We ran HISS on Al2 Pt2 Ta1 V1 (P-4m2) and found that its V/N is 17.3 A^3/atom.
As measured, La1 O3 Sc1 (Pnma) has a volume of 13.31 Å³/atom (diffraction). When La1 O3 Sc1 (P6_3/mmc) is calculated with r²SCAN+rVV10, the V/N is 15.0 A^3/atom.
We ran LDA on O4 Sc1 Y1 (Cm) and found that its V/N is 11.1 A^3/atom.
When Al1 Ru1 Ta1 Ti1 (Pmmm) is calculated with HISS, the V/N is 15.2 A^3/atom.
In the lab, Li1 O1 (P63/mmc) at ambient pressure shows a volume of 8.37 Å³/atom (diffraction). When Li1 O1 (P-6m2) (at a pressure of 4 GPa) is calculated with PBEsol, the V/N is 7.8 A^3/atom.
When IrZnIn2 (P63/mmc) is calculated with r²SCAN+SOC, the V/N is 18.4 A^3/atom.
When Cu1 Ga1 N1 Sr1 (P4/nmm) is calculated with r2SCAN, the V/N is 17.2 A^3/atom.
When AlLaAgIn (F-43m) is calculated with PET-OMAD-S (machine-learned potential), the V/N is 22.7 A^3/atom.
We ran PBEsol on Zr2AlC (C2/m) and found that its V/N is 16.9 A^3/atom.
When CaAu2Si (R-3m) is calculated with optB86b-vdW, the V/N is 20.8 A^3/atom.
We ran PET-OMat-S (machine-learned potential) on Rh6CuNiAl4 (I4/mmm) (-0.75% biaxial strain in the (100) plane) and found that its V/N is 13.2 A^3/atom.
In the lab, Ru1 Sn2 (I4/mcm) shows a volume of 19.37 Å³/atom (diffraction). We ran PBEsol on Ru1 Sn2 (I4/mcm) and found that its V/N is 19.2 A^3/atom.